Calculated properties

| formula | space group | system | lab value | method | remark | calculated bandgap [eV] |
|---|---|---|---|---|---|---|
| inverse Heusler Mn2CoAl | F-43m | (1 1 0) facet, d_slab = 4.0 Å | - | PBE | - | 0.00 |
| Ti2ZnSn | Pmmm | (1 1 0) facet, d_slab = 9.5 Å | - | r2SCAN | - | 0.00 |
| beta-tellurium trioxide | - | (11-20) facet, d_slab = 10.1 Å | bulk TeO3 (VF3-type rhombohedral (phase I, beta-TeO3), R-3c): band gap = 3.25 eV (powder) | PBE | - | 0.29 |
| Au2Cu5 | C2/m | (1 0 0) facet, d_slab = 13.1 Å | - | PBE | - | 0.00 |
| Hf2VCN2 | Imm2 | (0 1 0) facet, d_slab = 8.9 Å | - | PBEsol | not the ground state; doubtful | 0.00 |
| alpha-PbO2 | Pbcn | - | PbO2 (β, P42/mnm): optical gap = 1.7 eV | HSE06 | doubtful: the step to a band edge, which was taken from another method's bands, may not hold here | 0.00 |
| GeSb2Se4 | R3m | - | - | HSE06 | - | 0.50 |
| chalcopyrite magnesium germanium arsenide | - | - | - | HSE06@PBE | - | 1.42 |
| Zr (zirconium) | - | (111)-cut slab, ~10 Å thick, outermost Zr replaced by Ta | - | PBEsol | - | 0.00 |
| GeSi3H | - | 2D slab, chlorine replacing the outermost hydrogen | - | PBE | - | 0.66 |
| TiCrSb2 | P-3m1 | (10-10) facet, d_slab = 7.0 Å | - | PBEsol | - | 0.00 |
| GePb3C3Sn | Pmm2 | - | - | LDA | - | 0.00 |
| scheelite-type calcium selenate | - | - | - | GW (G0W0@PBE) | - | 5.91 |
| Ru3Ga | I4/mmm | (1 0 0) facet, d_slab = 7.4 Å | - | r2SCAN+rVV10 | - | 0.00 |
| RuRhGa2 | Fm-3m | (1 1 0) facet, d_slab = 10.6 Å | - | WC | - | 0.00 |
| 3C-SiC | F-43m | (110) surface, 15.4 Å film, hydrogen-capped | bulk SiC (3C, F-43m): band gap = 2.3 eV (indirect) | AM05 | - | 1.55 |
| SnBiSbTe4 | R3m | - | - | revTPSS | - | 0.27 |
| Li2SO | P63mc | - | - | PBE | doubtful: the gap is so narrow that the bands may be crossed or inverted | 0.11 |
| Cd3Hg2S3Se2 | R3m | - | - | r2SCAN | - | 0.20 |
| In2Ga3Sb5 | Imm2 | (1 0 0) facet, d_slab = 6.7 Å | bulk Ga0.6In0.4Sb (alloy, F-43m): band gap = 0.4 eV (polycrystal, 300 K, electrical and optical) | r2SCAN | - | 0.39 |
| Ti2GaAl | Pmmm | (1 1 0) facet, d_slab = 11.6 Å | - | r2SCAN | - | 0.00 |
| MoSeTe | P63mc | 2D slab, 2-layer | - | LDA | - | 0.73 |
| CoNiSe4 | P2/m | (1 1 0) facet, d_slab = 11.6 Å | - | PBEsol | - | 0.00 |
| InGaNSb | R3m | (11-20) facet, d_slab = 9.7 Å | - | PBEsol | - | 0.00 |